{"compound": "InGaO3", "space_group": "R3c", "system": "+5.4% shear strain between [1-100] and [11-20]", "method": "PET-OMAD-S (machine-learned potential)", "E(ε) − E(0) [meV per atom]": 8.130, "stress in shear [GPa]": 4.358}
{"compound": "anti-K2NiF4-type Ca4As2O", "method": "PBE+D3", "hole conductivity effective mass (directional harmonic mean) [mₑ]": 0.334}
{"compound": "monoclinic TiO", "space_group": "C2/m", "method": "LDA", "V/N [Å³ per atom]": 10.2, "expt.": "volume 10.80 Å³/atom (diffraction)"}
{"compound": "SrY2Si2", "space_group": "P4mm", "method": "PET-OMat-S (machine-learned potential)", "bulk elastic modulus [GPa]": 29}
{"compound": "In2Ga3B3N8", "space_group": "Pm, #6", "method": "LDA", "average electron effective mass [mₑ]": 0.30}
{"compound": "CuAl2-type CrSb2", "system": "spins alternating (110) planes", "method": "MS2", "remark": "doubtful: it includes the strain energy of another functional's geometry", "energy difference ΔE relative to the ferromagnetically initialised solution [meV per Cr atom]": -20.42}
{"compound": "Ga7AlP8", "space_group": "P-4m2, #115", "system": "+1.2% biaxial strain in the (001) plane", "method": "PBEsol", "V/N [Å³ per atom]": 20.4}
{"compound": "In3Al2P5", "space_group": "I-4m2, #119", "method": "HSE03", "calculated lowest direct bandgap [eV]": 1.877, "expt.": "In3Al2P5 (alloy, P63mc): band gap 2.23 eV (nanostructure, 300 K, photoluminescence)"}
{"compound": "ZnSiN2", "space_group": "P3m1, #156", "method": "PBEsol+D3(BJ)+SOC", "calculated Eg [eV]": 0.75}
{"compound": "Ti2NbN3", "space_group": "Immm", "system": "-1% biaxial strain in the (100) plane", "method": "PET-MAD-S 1.6 (machine-learned potential)", "E(ε) − E(0) [meV per atom]": 2.841, "average in-plane stress (σxx + σyy)/2 (tensile > 0) [GPa]": -4.806}
{"compound": "NbP", "space_group": "P-6m2", "method": "rSCAN", "density of states within about 0.2 eV of the Fermi energy [states/eV per atom]": 0.248, "average electron speed at the Fermi level [10⁵ m/s]": 3.325}
{"compound": "GeSi4C5", "space_group": "R3m", "method": "SevenNet-l3i5 (machine-learned potential)", "bulk elastic modulus [GPa]": 204}